First-principles data

Q: What does PET-OMat-S (machine-learned potential) give for IrPtAl2 (P4/mmm, #123)?
A: The volume is 14.3 Å³/atom.

Task: estimate the r2SCAN result for GeSiC2 (R3m).
Answer: volume 11.6 Å³/atom

Q: What does BLYP give for AlB2-type yttrium diboride (at p = 3 GPa)?
A: The volume is 12.2 Å³/atom.
Measurements on YB2 (P6/mmm) at ambient pressure find a volume of 11.98 Å³/atom (diffraction).

Q: What does rev-vdW-DF2 give for B2 rhodium aluminide?
A: The volume is 13.3 Å³/atom.

Q: What does PBE give for B1 strontium sulphide?
A: The volume is 28.0 Å³/atom.
Experiment gives SrS (Fm-3m) a volume of 27.26 Å³/atom (diffraction).

Q: What does PBEsol give for ordered Mg0.5Zn0.5Te (P-4m2, #115) (+1% equibiaxial strain in (001))?
A: The volume is 30.9 Å³/atom.

Q: What does PET-OMAD-S (machine-learned potential) give for Ba2ZnTeO6 (Fm-3m, #225)?
A: The volume is 13.7 Å³/atom.

Task: estimate the LDA result for ScTiN2 (P4/mmm, #123).
Answer: volume 9.9 Å³/atom